Cl₁₂Cs₂Hg₅ (space group C2/m) was studied in r2SCAN+rVV10, where its volume per atom equals 29 Å3/atom. Within r2SCAN, Li₂O₃Pd₂ (space group P1̄) is found to have a volume per atom of 11 Å3/atom. Within PBE, LaOSe (space group I4/mmm) is found to have a calculated smallest valence-to-conduction band separation at the same k-point of 1.03 eV. Within r2SCAN+rVV10, Cl₆Cu₂Sr (space group P1̄) is found to have a D_calc of 3.14 g/cc, a decomposition energy (negative if stable) of 81 meV per atom and a cohesion energy of 3.44 eV/atom. Experiment gives AsFeNa (P4/nmm) an ordered moment of 0.1 μB (for Fe, roughly, in the orthorhombic phase that forms on cooling). Within r2SCAN+rVV10, AsFeNa (space group P4/nmm) is found to have a maximum local magnetic moment of 2.94 μ_B, a volume magnetization μ0M of 0.00 T and a ferromagnetic stabilization energy relative to the lowest competing magnetic order of -261 meV per magnetic atom. Co₄Ni₅Se₈ (space group F4̄3m) was studied in PBE, where its ΔEf equals -0.3 eV/atom. LuCuS2 (space group P63mc) was studied in r2SCAN, where its ΔEf equals -1.6 eV/atom. Ba₄Co₆O₁₃ (space group I4̄3m) was studied in r2SCAN+U, where its D_calc equals 4.41 g/cc.